C16 Hf7 N32 Pb1 (C2, monoclinic) was studied in r2SCANh, where its volume equals 16.1 Å³ per atom.
Within DFT (r2SCAN), GaAlAsP (R3m) is found to have a volume of 21.6 Å³ per atom.
O1 Se1 Zn2 (I-42d, tetragonal) was studied in r2SCANh, where its volume equals 16.3 Å³ per atom.
In2V2O7 (C2/m) was studied in r2SCAN+U+rVV10, where its volume equals 13.2 Å³ per atom.
Within r2SCAN+rVV10, NaAuTe (Cmcm) (no spin) is found to have a volume of 28.1 Å³ per atom. Measurements on NaAuTe (P63/mmc) find a volume of 25.54 Å³/atom (diffraction).
Al1 Au1 Lu1 (Pnma, orthorhombic) was studied in DFT (r2SCAN), where its volume equals 19.8 Å³ per atom.
Si1 Te3 Y4 (Cmmm, orthorhombic) was studied in r2SCAN+rVV10, where its volume equals 28.2 Å³ per atom.
Dy1 Na1 O8 W2 (P2/c, monoclinic) was studied in hybrid DFT (HSE06), where its volume equals 12.5 Å³ per atom.